Calculated properties

- K2Ag2SeTe in P4mm, uniaxially strained by +2.4% along [001]: PBE average volume per atom 29.7 Å³/atom
- Fe3Co3Si2 in R3m: LDA average volume per atom 10.3 Å³/atom
- t-ZrO2, at p = 3 GPa: PET-OMAD-S (machine-learned potential) average volume per atom 10.9 Å³/atom; vs experiment: ZrO2 (P42/nmc) at ambient pressure: volume 11.16 Å³/atom (diffraction)
- BaSrRu2O6 in Fm-3m, -1.5% equibiaxial strain in (111): LDA magnetic moment 0.20 μB per atom
- PbHgS2 in P3m1: PBEsol+U average volume per atom 29.6 Å³/atom
- ordered In0.5Al0.5N in P3m1, +1% equibiaxial strain in (0001): r2SCAN+D3(BJ) average electron effective mass 0.17 m_0
- Hf2Zr3Ti2N7 in C2/m: PBEsol average volume per atom 11.0 Å³/atom
- α-LiAlO2 in R-3m, -1.2% equibiaxial strain in (0001): LDA average high-frequency dielectric constant 3.098, polarization-averaged long-wavelength refractive index 1.760, birefringence Δn (ne − no) -0.046; vs experiment: unstrained LiAlO2 (phase not stated): refractive index 1.6038 (at 589 nm, least principal value)
- CeSb in Fm-3m, -2% biaxial strain in the (001) plane: PBEsol average volume per atom 29.4 Å³/atom
- rock-salt RbI in Fm-3m: PBE directional harmonic mean hole mass ⟨1/mh*⟩⁻¹ 1.174 m_0
- Bi4OSe4Te in Cm: MACE-MPA-0+D3(BJ) (machine-learned potential) heat of formation -0.51 eV/atom
- AuInS3 in C2/c: PBEsol average volume per atom 21.5 Å³/atom
- Cu2AgIn in F-43m, on the lattice of Li2AgIn: r²SCAN density of electronic states g(E) within roughly 0.2 eV on either side of the Fermi level 0.278 states/eV per atom, ⟨vF⟩ 12.85 10⁵ m/s
- SiO2 in P213: LAK calculated energy band gap 5.84 eV; vs experiment: SiO2 (quartz, P3121): band gap 9.0 eV (approximate)
- CuPt-ordered In0.5Ga0.5P in R3m, using the InAlP2 cell parameters: PBEsol directional harmonic mean hole mass ⟨1/mh*⟩⁻¹ 0.156 m_0
- CaB6 in Pm-3m, using the BaB6 cell parameters: HSE06 (remark: doubtful: the step to a band edge, which was taken from another method's bands, may not hold here) calculated energy band gap 0.66 eV; vs experiment: unstrained CaB6 (cubic hexaboride, Pm-3m): band gap 1.15 eV (single crystal, ARPES combined with RIXS and x-ray absorption)